Simulation summary

According to DFT (r2SCAN), Au2AgCoIn2 in C2 (remark: not the ground state; doubtful) has a ΔE_f of 0.02 eV per atom.
At the DFT (r2SCAN) level, AgK2LiO4Th in Cm shows a ΔE_f of -2.17 eV per atom.
According to r2SCAN+SOC, InAl3AsSb3 in R3m (remark: doubtful: it includes the strain energy of another functional's geometry) has a ΔE_f of -0.30 eV per atom.
According to r2SCAN+SOC, GaTiV6 in Amm2 has a ΔE_f of -0.10 eV per atom.
According to hybrid DFT (HSE06), B2HfW in Amm2 (remark: doubtful: it includes the strain energy of another functional's geometry) has a ΔE_f of -0.71 eV per atom.
According to LAK, BeNaP in P4/nmm has a ΔE_f of -0.54 eV per atom.
At the DFT (r2SCAN) level, MoNbPt6 in P-6m2 shows a ΔE_f of -0.48 eV per atom.
According to SevenNet-l3i5+D3(BJ) (machine-learned potential), Al2CdCl8Zn in P1 has a ΔE_f of -1.38 eV per atom.
At the MACE-MPA-0 (machine-learned potential) level, S3Se3Sn2Ti in P3m1 (remark: doubtful: it includes the strain energy of another functional's geometry) shows a ΔE_f of -0.60 eV per atom.
At the MACE-MPA-0 (machine-learned potential) level, CsO4Rb2Tc in I-4 shows a ΔE_f of -1.63 eV per atom.
According to DFT (PBEsol), Na2S3SeSnZn in Cm has a ΔE_f of -0.76 eV per atom.
At the DFT (PBEsol) level, GeMoSi in F222 shows a ΔE_f of -0.31 eV per atom.
According to DFT (r2SCAN), Al4AsNP2 in Pmm2 has a ΔE_f of -0.71 eV per atom.
According to DFT-LDA, Pb4S4TeZn in Imm2 has a ΔE_f of -0.31 eV per atom.
According to DFT (r2SCAN), CaCu2GaSi in I4mm has a ΔE_f of -0.38 eV per atom.
Experimentally, MnO3Ti (R-3) has a formation enthalpy of -1359 kJ/mol (298 K, Kubaschewski's thermochemical tables). At the mBEEF level, pyrophanite (MnO3Ti) in R-3 (remark: doubtful: it includes the strain energy of another functional's geometry) shows a ΔE_f of -2.84 eV per atom.
According to MACE-MPA-0 (machine-learned potential), C4CdHgN4SSe3 in P1 has a ΔE_f of 0.17 eV per atom.
According to DFT (PBEsol), RbAgTe in P63/mmc has a ΔE_f of -0.60 eV per atom.
At the r2SCAN+rVV10 level, SrSnF6 in R-3m shows a ΔE_f of -3.36 eV per atom.
According to rVV10, S3Se3TiV2 in P3m1 has a ΔE_f of -0.96 eV per atom.
At the hybrid DFT (HSE06) level, CoIrNi2Si2 in P4mm shows a ΔE_f of -0.52 eV per atom.
According to PET-OMat-S+D3(BJ) (machine-learned potential), BeMg3S4 in P-43m has a ΔE_f of -1.37 eV per atom.
At the DFT (PBEsol) level, AlFe4Si2V in R-3m shows a ΔE_f of -0.63 eV per atom.
At the BEEF-vdW level, LuIn2Te2S2 in Cm (remark: doubtful: it includes the strain energy of another functional's geometry) shows a ΔE_f of -0.79 eV per atom.
According to DFT-LDA, CaO3 in Aea2 has a ΔE_f of -1.84 eV per atom.
At the PET-OMAD-S (machine-learned potential) level, CdHg2Te5Zn2 in Imm2 shows a ΔE_f of -0.28 eV per atom.
At the r2SCAN+D3(BJ) level, Hf2S4Se2Zr in Cm shows a ΔE_f of -1.78 eV per atom.
At the r2SCAN+D3(BJ)-ATM level, Mg4SnGeO8 in F-43m shows a ΔE_f of -2.55 eV per atom.
At the DFT (r2SCAN) level, Cs2H6Pd in Fm-3m shows a ΔE_f of -0.29 eV per atom.
According to SOGGA, MgTiF6 in Fm-3m has a ΔE_f of -3.46 eV per atom.
According to DFT (PBEsol), GeInPt6 in I-42m has a ΔE_f of -0.34 eV per atom.
According to MACE-MPA-0 (machine-learned potential), AlCoSi in F-43m has a ΔE_f of -0.42 eV per atom.